First-principles data

orthorhombic ordered Ga0.5Al0.5P [Pmn21], +1.5% (001) biaxial strain by GFN1-xTB (tight binding) -> ΔE vs. the undeformed cell 3.062 meV per atom, mean biaxial stress (tension positive) 1.485 GPa
trigonal WMo3S7Se [P3m1], -1% (0001) biaxial strain by vdW-DF-C09 -> hole effective mass (harmonic mean over directions) 0.991 m_e
cubic thallium(I) chloride (TlCl) [Fm-3m], shear strain of +1.5% between the [110] and [001] directions by GGA-PBE -> avg. NN distance rNN 3.261 Å, minimum first-shell distance around Cl 3.261 Å, first-shell Cl bond distance (max.) 3.261 Å
orthorhombic lithium tin oxide (Li2Sn2O5) [Ccc2], +1.5% uniaxial strain parallel to [010] by GGA-PBEsol -> ΔE vs. the undeformed cell 0.692 meV per atom, axial stress under uniaxial loading (tensile positive) 1.019 GPa
Mg2MoN2Br [P-6m2] by revPBE -> volume per atom 14.5 A^3/atom
orthorhombic yttrium orthoaluminate (YAlO3) [Imma] by PBEsol0 -> theoretical minimum direct energy gap 6.703 eV
B2 silver(I) fluoride, +2% (001) biaxial strain by GGA-PBE -> volume per atom 14.2 A^3/atom [measured: unstrained AgF (Fm-3m): volume = 14.89 Å³/atom (diffraction)]
triclinic HgV2P4O14 [P-1], -3% biaxial strain parallel to (010), zero out-of-plane strain by mBJ -> highest spin moment of any atom 1.781 μ_B
monoclinic ScInSi2O7 [C2], -1% (001) biaxial strain by GGA-PBEsol -> volume per atom 11.7 A^3/atom
trigonal In4TeSeS2 [P3m1], P3m1 atomic arrangement with 0% mixed pairs by PBE+D3(BJ) -> unit-cell edge length a 4.035 Å, lattice parameter c 33.15 Å, ρ_calc 5.188 g cm⁻³, avg. NN distance rNN 2.650 Å
tetragonal Ba2Zr2N3F3 [P-4m2] by GGA-PBE -> theoretical energy gap 1.76 eV
orthorhombic intermetallic TiMn5Sn2 [Amm2] by PET-OMat-S (machine-learned potential) -> E_f -0.02 eV per atom